Benchmark for La3Au4 (R-3)

### Lattice constant a
| source | value | notes |
|---|---|---|
| r²SCAN | 14.11 Å | calculated |
| expt. | 14.038 Å | single crystal, 295 K, single-crystal X-ray diffraction |

### Lattice constant c
| source | value | notes |
|---|---|---|
| r²SCAN | 6.271 Å | calculated |
| expt. | 6.225 Å | single crystal, 295 K, single-crystal X-ray diffraction |